Within mBJ, C5N4 (space group R3c) (+6.75% shear strain between [1-100] and [11-20]) (remark: doubtful) is found to have a CBM effective mass of 4.39 m_e.

rutile-type silica was studied in non-SCC DFTB (tight binding), where its cell volume per atom equals 7 Å3/atom. Measurements on it find a volume of 7.75 Å³/atom (diffraction).

Within HSE06, ZrPt6Ag (space group P4/mmm) (+2.4% biaxial strain in the (001) plane, other dimensions held) is found to have a calculated E_g of 0.0 eV.

Within r2SCAN, hexagonal Nb₄Zn₃ (space group P6/mmm) is found to have an incompressibility of 167 GPa.

rhombohedral CuNi₅Sb₂ (space group R3m) (R3m site ordering, fraction of unlike pairs = 25%) was studied in optPBE-vdW (remark: doubtful: it includes the strain energy of another functional's geometry), where its E − E(R3̄m order, 100% unlike pairs) equals 68.63 meV per atom.

CrMn2Ni (space group Fm-3m) was studied in LDA (VWN) (remark: doubtful), where its net magnetization equals 1.1 μB per atom.

Within HLE17, cubic AlO₆Pb₂Ta (space group Fm3̄m) is found to have a CBM effective mass of 0.74 m_e.

Within RS-DDH, trigonal Ge₂O₆Zr (space group P3̄1m) is found to have a calculated minimum direct energy gap of 5.941 eV.

orthorhombic GeO₄Si (space group Fdd2) (uniaxially strained by -1.5% along [001]) was studied in r2SCAN, where its a-axis lattice constant equals 4.896 Å, its cell length b equals 9.823 Å, its c lattice constant equals 14.94 Å, its theoretical density equals 3.046 g/cm^3, its mean distance to the closest neighbouring atom equals 1.628 Å and its distance from silicon to the closest atom in its first coordination shell equals 1.600 Å.

Within LAK, hexagonal ScTe (scandium monotelluride) (space group P6₃/mmc) (+2% (0001) biaxial strain) is found to have a calculated E_g of 0.0 eV.

trigonal Ag₃Ba₂NiSi₂ (space group P3m1) was studied in HSE06, where its electronic density of states near the Fermi level (within about 0.2 eV) equals 0.318 states/eV per atom.

r-boron nitride (space group R3m) (shear strain of +3% between the [11̄00] and [112̄0] directions) was studied in vdW-DF-C09 (remark: doubtful), where its hole conductivity effective mass (directional harmonic mean) equals 0.909 m_e.

Within r2SCAN, rhombohedral Ag₂Cl₆KP (space group R3) (+2% (0001) biaxial strain) is found to have a cell volume per atom of 28 Å3/atom.

hexagonal Al₂CIn (space group P6₃/mmc) (at 2 GPa) was studied in OFR2, where its cell volume per atom equals 14 Å3/atom.

Within rev-vdW-DF2, tetragonal BrI₃La₂O₄Y₂ (space group I4mm) is found to have a cell volume per atom of 24 Å3/atom.

GdYP2 (space group R-3m) (+2.4% biaxial strain in the (0001) plane, other dimensions held) was studied in r2SCAN, where its net magnetization equals 1.7 μB per atom.

Within r2SCAN, orthorhombic HgInLaS₃ (space group Cmcm) is found to have a G_Hill of 12.99 GPa, a modulus of elasticity (Hill average) of 33.09 GPa, a Poisson's ratio ν_H in the Hill approximation of 0.273, a polycrystalline longitudinal elastic wave velocity v_l of 2.785 km/s and a transverse elastic wave velocity in the polycrystal of 1.556 km/s.

Within HSE06+D3(BJ), triclinic C₈H₆F₄ (space group P1̄) is found to have a calculated E_g of 4.6 eV.

trigonal Se₃Si₂ (space group P3̄1m) was studied in r2SCAN+rVV10, where its E_f equals -0.3 eV atom⁻¹.

Within HSE06, Hf7Co6 (space group R-3m) is found to have an electronic density of states near the Fermi level (within about 0.4 eV) of 0.595 states/eV per atom.

Within r2SCAN, tetragonal Co₅FeGa₂ (space group I4/mmm) is found to have an electronic density of states near the Fermi level (within about 0.2 eV) of 0.437 states/eV per atom, a spin polarisation near the Fermi level of -27.97 % and a maximum spin magnetic moment on a single atom of 3.035 Bohr magnetons.

monoclinic CdMnSe₂ (space group Cm) (-0.8% (001) biaxial strain) was studied in PBEsol, where its maximum spin magnetic moment on a single atom equals 4.128 Bohr magnetons, its elastic strain energy equals 0.834 meV per atom and its average in-plane normal stress (+ tensile, − compressive) equals -0.623 GPa.

Within r2SCAN, monoclinic As₂AuBa₂Cu (space group C2/m) is found to have an electronic density of states near the Fermi level (within about 0.4 eV) of 0.133 states/eV per atom.

Be2Si2P3As (space group P1) (P1 order with 58% unlike pairs) was studied in PET-OMat-S+D3(BJ) (machine-learned potential), where its cell volume per atom equals 17 Å3/atom.

Within LDA, trigonal AuBiPb (space group P3m1) is found to have an electronic density of states near the Fermi level (within about 0.2 eV) of 0.441 states/eV per atom and an average v_F of 8.646 10⁵ m/s.

Within SevenNet-l3i5 (machine-learned potential), alpha-nickel molybdate is found to have a cell volume per atom of 13 Å3/atom.

orthorhombic Al₂Cu₄NiTi (space group Pmmm) (-1% (010) biaxial strain) was studied in r2SCAN+rVV10, where its electronic density of states near the Fermi level (within about 0.2 eV) equals 0.566 states/eV per atom.

Within PBEsol, orthorhombic Co₃Ir (space group Imm2) is found to have a cell volume per atom of 11 Å3/atom.

alpha-As2Te3 (space group C2/m) (-1.6% biaxial strain in the (100) plane) was studied in r2SCAN-L, where its calculated E_g equals 0.5 eV. In the lab, unstrained As2Te3 (monoclinic, C2/m) shows a band gap of 1.0 eV (0 K).

Within HSE06, zinc silicate-V (-3% (001) biaxial strain) is found to have a cell volume per atom of 10 Å3/atom. Measurements on unstrained Zn2SiO4 (Imma) find a volume of 9.90 Å³/atom (diffraction).

Within PBEsol, monoclinic BaBiLaO₆Sr (space group Cm) is found to have an E_f of -2.5 eV atom⁻¹.

orthorhombic H₆RbSb (space group Pmmm) (at 2.5 GPa) was studied in rVV10, where its electronic density of states near the Fermi level (within about 0.2 eV) equals 0.117 states/eV per atom.